Simulation summary

compound & symmetry & case & functional & result & lab value \\
\hline
D4-ordered silver antimony telluride & - & - & hybrid DFT (HSE06) & calculated band gap 0.00 eV & AgSbTe2 (rocksalt, Fm-3m): band gap = 0.01 eV \\
Ca2PH & R-3m & - & r2SCAN+rVV10 & energy above competing phases 162 meV/atom & - \\
zirconium dichloride & C2/m & - & r2SCAN+D4 & density 3.94 g/cm³; energy above competing phases 41 meV/atom & - \\
CeEuAl2O6 & P4/mmm & - & DFT (PBE) & density 6.85 g/cm³; energy above competing phases 23 meV/atom; cohesive energy 6.30 eV/atom; states at Fermi level 1.34 per eV per atom & - \\
Ti6OsPt & Pm-3 & - & DFT (PBE) & net magnetic moment 0.00 μB/atom & - \\
KLaSiS4 & P21 & - & DFT (r2SCAN) & calculated band gap 3.21 eV & - \\
Tl2WO4 & Fd-3m & - & DFT (r2SCAN) & net magnetic moment 0.00 μB/atom & - \\
VHfF6 & R-3 & - & DFT (r2SCAN) & formation energy -3.69 eV/atom & - \\
Mo2NaO6 & Cmcm & - & DFT (r2SCAN) & formation energy -2.11 eV/atom & - \\
NiCoPt2O6 & R3 & - & r2SCAN+U & largest atomic moment 2.55 μB; magnetisation 0.11 T; lead of parallel spins over the best other order -23 meV per magnetic atom & - \\
TcVCl6 & P-31m & - & r2SCAN+U+rVV10 & net magnetic moment 0.00 μB/atom & - \\
beta-MnS & F-43m & - & DFT (PBE) & net magnetic moment 0.00 μB/atom & - \\
TiNa3OF5 & P2_1 & - & DFT (r2SCAN) & bulk modulus 52 GPa & - \\
NH3BH3 & Pmn21 & - & r2SCAN+rVV10 & volume 7.6 Å³/atom & volume = 8.22 Å³/atom (200 K, diffraction) \\
Ba4XeF14 & I4 & - & hybrid DFT (HSE06) & calculated band gap 4.23 eV & - \\
GaBaKTe5 & I4/mcm & - & r2SCAN+rVV10 & density 5.66 g/cm³; energy above competing phases 27 meV/atom; cohesive energy 3.27 eV/atom & - \\
MnCu2S2 & P-3m1 & - & r2SCAN+rVV10 & volume 15.1 Å³/atom & - \\
CrLi4Cl6F & F-43m & - & r2SCAN+U & density 2.04 g/cm³; energy above competing phases 46 meV/atom & - \\
CdMoO7S & P2_1 & - & DFT (r2SCAN) & net magnetic moment 0.00 μB/atom & - \\
CaB4O7 & C2 & - & DFT (r2SCAN) & volume 8.1 Å³/atom & - \\
NiRbF4 & P-1 & - & DFT (PBE) & volume 17.8 Å³/atom & - \\
LiReO4 & Cm & - & DFT (PBE) & volume 27.7 Å³/atom & LiReO4 (P-1): volume = 14.47 Å³/atom (diffraction) \\
Fe2NaO4 & P-1 & double counting: following, kelvin: 600 & PBEsol+DMFT at 600 K & magnetic ions' share of the states at the poorer edge of the gap by DMFT, taken as 0 if there is no gap or a wide band sets it 43 % & - \\
hexagonal GaMn3 & - & - & DFT (r2SCAN) & net magnetic moment 0.96 μB/atom & saturation moment per atom = 0.015 μB (Ni3Sn type (D0_19), 0 K, from saturation magnetization) \\
ordered FrI0.5Br2.5 & C2/m & - & r2SCAN+rVV10 & density 5.25 g/cm³; energy above competing phases -2 meV/atom & - \\
NaMgAs & F-43m & - & hybrid DFT (HSE06) & calculated band gap 1.69 eV & - \\
Ga2Co6Se6S3 & F222 & - & DFT (r2SCAN) & calculated least direct gap 0.89 eV & - \\
TaCuSr2O6 & I4/m & - & hybrid DFT (HSE06) & calculated least direct gap 2.56 eV; density 7.08 g/cm³ & - \\
RbF3 & R-3m & - & DFT (r2SCAN) & density 2.45 g/cm³; energy above competing phases 43 meV/atom; cohesive energy 2.36 eV/atom & - \\
ScGd3S6 & P2_1/m & - & DFT (PBE) & density 5.55 g/cm³; energy above competing phases 29 meV/atom; cohesive energy 5.39 eV/atom & - \\
GeSO4 & Pnma & - & r2SCANh & volume 13.9 Å³/atom & - \\
CoMoB2 & Pnma & - & DFT (r2SCAN) & density 8.11 g/cm³; energy above competing phases 52 meV/atom; cohesive energy 6.04 eV/atom; states at Fermi level 0.47 per eV per atom & - \\